1. rhombohedral ordered GaP₀.₅As₀.₅ (R3m, No. 160): DFT (LDA) crystal density 4.906 g cm⁻³, ⟨d_NN⟩ 2.363 Å, lattice constant a 3.888 Å, unit-cell parameter c 38.06 Å, mean bond length between the Ga site and its 4 nearest neighbours 2.381 Å
2. bixbyite In₂O₃: DFT-PBEsol crystal density 7.029 g cm⁻³, ⟨d_NN⟩ 2.143 Å, lattice constant a 10.16 Å, mean bond length between the In site and its 6 nearest neighbours 2.189 Å; vs experiment: density = 7.2 g/cm³, a = 10.117 Å (C-rare earth, 298 K)
3. tetragonal ordered Hf₀.₅Zr₀.₅Se₂ (I-4m2, No. 119): DFT-PBEsol crystal density 6.406 g cm⁻³, ⟨d_NN⟩ 2.631 Å, lattice constant a 5.271 Å, unit-cell parameter c 10.93 Å, mean bond length between the Se site and its 3 nearest neighbours 2.639 Å
4. hexagonal tungsten niobium sulfide (WNbS₄) (P-6m2, No. 187): PBE+D3(BJ) crystal density 6.225 g cm⁻³, ⟨d_NN⟩ 2.435 Å, lattice constant a 3.225 Å, unit-cell parameter c 12.00 Å, mean bond length between the Nb site and its 6 nearest neighbours 2.448 Å
5. HfNI (R-3m): PBE+D3(BJ) crystal density 8.725 g cm⁻³, ⟨d_NN⟩ 2.441 Å, lattice constant a 3.674 Å, unit-cell parameter c 31.20 Å, mean bond length between the I site and its 6 nearest neighbours 3.199 Å; vs experiment: a = 3.689, c = 31.329 Å (single crystal, single-crystal X-ray diffraction)
6. cubic perovskite CaSnO3 (Pm-3m): DFT (r2SCAN) crystal density 5.300 g cm⁻³, ⟨d_NN⟩ 2.175 Å, lattice constant a 4.016 Å, mean bond length between the Sn site and its 6 nearest neighbours 2.008 Å; vs experiment: a = 3.8 Å (diffraction); CaSnO3 (perovskite type, Pnma): density = 5.572 g/cm³ (X-ray cell volume)
7. tetragonal ordered In₀.₇₅Ga₀.₂₅Se (I422, No. 97): DFT-PBEsol crystal density 5.975 g cm⁻³, ⟨d_NN⟩ 2.791 Å, lattice constant a 7.787 Å, unit-cell parameter c 6.692 Å, mean bond length between the Se site and its 2 nearest neighbours 2.619 Å
8. rhombohedral gallium aluminum oxide (GaAlO₃) (R32, No. 155), ordered, space group R32, 75% unlike pairs: DFT-PBEsol crystal density 5.253 g cm⁻³, ⟨d_NN⟩ 1.897 Å